Calculated properties

Crystal; Symmetry; System; experiment; Method; Remark; Result
Ag2MgCl2Br2; Cmmm; -; -; HSE06 hybrid DFT; -; volume per atom 25 Å^3/atom
wurtzite-stannite Cu2ZnGeS4; -; uniaxial strain ε = -1.6% along [010]; -; DFT (PBEsol); -; "directionally averaged hole effective mass (harmonic mean) 0.345 m₀; E_strain 1.485 meV/atom; longitudinal stress in uniaxial tension (+) or compression (−) -1.544 GPa"
LaGeNbO6; P-31c; -; -; HSE06 hybrid DFT; -; volume per atom 13 Å^3/atom
TaCo; Cmcm; -; -; r²SCAN+rVV10; -; "mean density of states in a window of roughly ±0.2 eV centred on EF 0.421 states/eV per atom; average vF 2.985 10⁵ m/s"
LiCuHgSiS4; I-4; -; -; HSE06 hybrid DFT; -; calculated band gap 2.2 eV
CuHgGe2P3As; P1; -; -; PET-OMat-S (machine-learned potential); without LO-TO splitting; ω_max(Γ) 347 1/cm
Sc3Cu2Cd; P4/mmm; -; -; DFT-LDA; -; mean density of states in a window of roughly ±0.2 eV centred on EF 0.785 states/eV per atom
Rb3KCa2Pb2; Pm; (100) in-plane biaxial strain of +1%; -; r2SCAN meta-GGA; -; calculated band gap 0.0 eV
HfZrMoTiO8; P222; uniaxial strain ε = +0.8% along [010]; -; DFT (PBEsol); -; volume per atom 11 Å^3/atom
Ti4TaAl5; P4/mmm; -; -; MACE-MPA-0 (machine-learned potential); -; bulk modulus B 136 GPa
Au2CdSiS2Se2; C2; -; -; r2SCAN meta-GGA; -; volume per atom 24 Å^3/atom
CaH2Se2; P-3m1; -; -; HSE06 hybrid DFT; -; calculated smallest direct gap 4.203 eV
TaNbMn2Ni4; P4/mmm; -; -; r2SCAN meta-GGA; -; volume per atom 13 Å^3/atom
TiIr5; F-43m; -; -; DFT (PBEsol); -; volume per atom 15 Å^3/atom
FeCoAl; I4mm; -; -; r2SCAN meta-GGA; doubtful; "Voigt–Reuss–Hill shear modulus 90.24 GPa; VRH-averaged elastic modulus E 225.4 GPa; C11 224.4 GPa; C12 102.5 GPa; C13 119.8 GPa; C33 215.1 GPa"
Sc2PdSi2; C2/m; uniaxial strain ε = +1.2% along [001]; -; HSE06 hybrid DFT; doubtful: the average over energy may be far from the value at the Fermi level itself, and can even change the other way; mean density of states in a window of roughly ±0.2 eV centred on EF 0.549 states/eV per atom
C6H4N2Se; P2_1/c; pressure: 3 GPa; -; GW (G0W0 from r²SCAN); -; calculated smallest direct gap 5.139 eV
Li2MgCdSb2; P-4m2; -; -; DFT-LDA; -; volume per atom 23 Å^3/atom
Pb3S2Te; Immm; -; -; DFT-LDA; -; formation energy per atom -0.5 eV/atom
Ni2GaSnAl; P2_1/m; -; -; DFT (PBEsol); -; "mean density of states in a window of roughly ±0.4 eV centred on EF 0.252 states/eV per atom; Voigt–Reuss–Hill shear modulus 64.43 GPa; VRH-averaged elastic modulus E 165.9 GPa; highest Γ-point phonon frequency of the simulation cell 332.5 1/cm; E − E(P2/m ordering) 2.701 meV/atom; Poisson's ratio νH in the Hill approximation 0.287"
Zr5NbC5; C2/m; uniaxial strain ε = +1.5% along [001]; -; HSE06 hybrid DFT; -; volume per atom 14 Å^3/atom
MnPt3; P4/mmm; (001) in-plane biaxial strain of +1.6%; -; DFT (PBEsol); doubtful; E_strain 7.163 meV/atom
CrB-type MnB; -; (010) in-plane biaxial strain of -1.6%; -; HSE06 hybrid DFT; -; "mean density of states in a window of roughly ±0.2 eV centred on EF 0.277 states/eV per atom; spin polarization ratio near the Fermi energy -0.62 %; largest atomic spin magnetic moment 2.548 μ_B"
SrSiNbVO8; P3; -; -; r2SCAN meta-GGA; -; calculated band gap 3.4 eV
Ir5CoAl4; P4/mmm; at 20 GPa; -; DFT (PBEsol); -; "mean density of states in a window of roughly ±0.2 eV centred on EF 0.489 states/eV per atom; spin polarization ratio near the Fermi energy -57.56 %; largest atomic spin magnetic moment 1.871 μ_B"
2H-WTe2; P6_3/mmc; uniaxial strain ε = +1.5% along [11-20]; -; rev-vdW-DF2; doubtful; strong-absorption onset (α = 10 μm⁻¹) 1.358 eV
alpha-GeSe; Pnma; uniaxial strain ε = +0.75% along [010]; unstrained GeSe (Pnma): smallest direct gap = 1.15 eV (single crystal, room-temperature absorption); rev-vdW-DF2; -; calculated smallest direct gap 0.813 eV
LiZr2Mo; P4/mmm; -; -; revTPSS; doubtful: it relaxed to a cell whose proportions differ from the given one's by over 8%; "mean density of states in a window of roughly ±0.2 eV centred on EF 1.072 states/eV per atom; average vF 2.933 10⁵ m/s"
Ag2CoSnS4; I-42m; -; -; r2SCAN meta-GGA; -; volume per atom 22 Å^3/atom
CrRh2Te4; C2/m; -; -; BEEF-vdW; -; "mean density of states in a window of roughly ±0.2 eV centred on EF 0.628 states/eV per atom; spin polarization ratio near the Fermi energy 0.66 %; largest atomic spin magnetic moment 2.955 μ_B"
CoNi3Al2; Pmmm; parallel magnetic moments; -; DFT (PBEsol); -; "largest atomic spin magnetic moment 1.466 μ_B; mean density of states in a window of roughly ±0.4 eV centred on EF 0.826 states/eV per atom; spin polarization ratio near the Fermi energy -44.11 %"
W3TiSe8; P-6m2; -; -; r²SCAN+D3(BJ); -; formation energy per atom -0.7 eV/atom